- PdCo [P4/mmm, no. 123]: GGA-PBE magnetization M 1.13 Bohr magnetons per atom; vs experiment: PdCo (Fm-3m): saturation moment per atom = 1.16 μB (extrapolated to 0 K and infinite field, magnetic induction)
- Pt₆NiSi [P4/mmm, no. 123]: GGA-PBE magnetization M 0.00 Bohr magnetons per atom
- awaruite (Ni₃Fe): optB88-vdW magnetization M 1.19 Bohr magnetons per atom; vs experiment: saturation moment per atom = 1.2 μB (Cu3Au type, ordered, approximate)
- CrMnSeTe [P3m1], on the lattice of CrFeSeTe: r²SCAN magnetization M 1.78 Bohr magnetons per atom
- MnCoNi [P3m1], -1.5% biaxial strain in the (0001) plane: GGA-PBEsol (remark: doubtful) magnetization M 0.18 Bohr magnetons per atom
- BaTiIr6Si4 [P6/mmm]: DFT-LDA magnetization M 0.05 Bohr magnetons per atom
- NiFe₃Na₄O₈ [R3̄m, no. 166]: PBE+U magnetization M 1.00 Bohr magnetons per atom
- siderite (FeCO3) [R-3c], -1.6% biaxial strain in the (0001) plane: GGA-PBEsol magnetization M 0.80 Bohr magnetons per atom
- hexagonal close-packed Ni: r²SCAN+rVV10 magnetization M 0.70 Bohr magnetons per atom; vs experiment: Ni (Fm-3m): saturation moment per atom = 0.606 μB (at absolute zero)
- Ni₂Co₄Fe₃Si₃ [P3̄m1, no. 164]: WC magnetization M 1.10 Bohr magnetons per atom
- VSnS4 [P2/m], -0.75% biaxial strain in the (100) plane: PBE+D3(BJ) (remark: not the ground state) magnetization M 0.00 Bohr magnetons per atom
- SnMn₇O₁₂ [R3̄, no. 148]: PBE+U magnetization M 1.35 Bohr magnetons per atom
- ReSnS₄ [P3m1, no. 156]: RPBE magnetization M 0.14 Bohr magnetons per atom
- NiAs-type FeTe: PW91 magnetization M 1.06 Bohr magnetons per atom
- TiInF₄ [P4̄3m, no. 215]: GGA-PBE magnetization M 0.17 Bohr magnetons per atom
- VSrEuO₄ [I4mm, no. 107], +2% uniaxial strain parallel to [100]: GGA-PBEsol magnetization M 1.11 Bohr magnetons per atom
- Fe₂BiLaO₆ [R3, no. 146], alternating spin-up and spin-down (0001) planes: HSE03 magnetization M 0.00 Bohr magnetons per atom
- Bi₂MnCrYb [P3m1, no. 156], (0001) biaxial strain, ε = +2%: GGA-PBE (remark: 4f moments left out) magnetization M 0.10 Bohr magnetons per atom
- TlFeNaO₃ [Fddd, no. 70]: r²SCAN magnetization M 0.00 Bohr magnetons per atom
- CuAl2O4 [Fd-3m], on the lattice of CuGa2O4: HSE magnetization M 0.14 Bohr magnetons per atom
- Fe₂RbCs₃O₅ [C2/c, no. 15]: r²SCAN magnetization M 0.00 Bohr magnetons per atom
- Re₂K₃OBr₁₀ [I4/mmm, no. 139], -2% uniaxial strain parallel to [001]: GGA-PBE magnetization M 0.18 Bohr magnetons per atom
- MnSe [R-3m], on the lattice of MnS: PBEsol+U magnetization M 0.00 Bohr magnetons per atom
- Mn₂P [P6̄2m, no. 189], spin-polarized, FM: GGA-PBE magnetization M 1.15 Bohr magnetons per atom
- Co₂Rb₆O₅ [P4₂/mnm, no. 136]: r²SCAN magnetization M 0.00 Bohr magnetons per atom
- Ni₄Co₃Fe₃ [P4mm, no. 99]: GGA-PBEsol (remark: doubtful) magnetization M 0.91 Bohr magnetons per atom; vs experiment: Ni4Co3Fe3 (alloy, Fm-3m): saturation moment per atom = 1.459 μB (saturation magnetisation from 60-300 K extrapolated to 0 K)
- Fe₄C [Pm3̄m, no. 221]: r²SCAN magnetization M 2.12 Bohr magnetons per atom
- PdPtFe₂ [Pmm2, no. 25]: DFT-LDA magnetization M 1.58 Bohr magnetons per atom
- MnO [I-4m2], on the lattice of CoO: GGA-PBEsol magnetization M 0.00 Bohr magnetons per atom
- AlAg₂Co₂As [P3m1, no. 156]: rSCAN (remark: doubtful) magnetization M 0.37 Bohr magnetons per atom
- Fe₂Mn [P3̄m1, no. 164], (0001) biaxial strain, ε = +0.75%: DFT-LDA magnetization M 1.62 Bohr magnetons per atom
- Sn₂Au₃Co₃ [R3m, no. 160]: WC magnetization M 0.48 Bohr magnetons per atom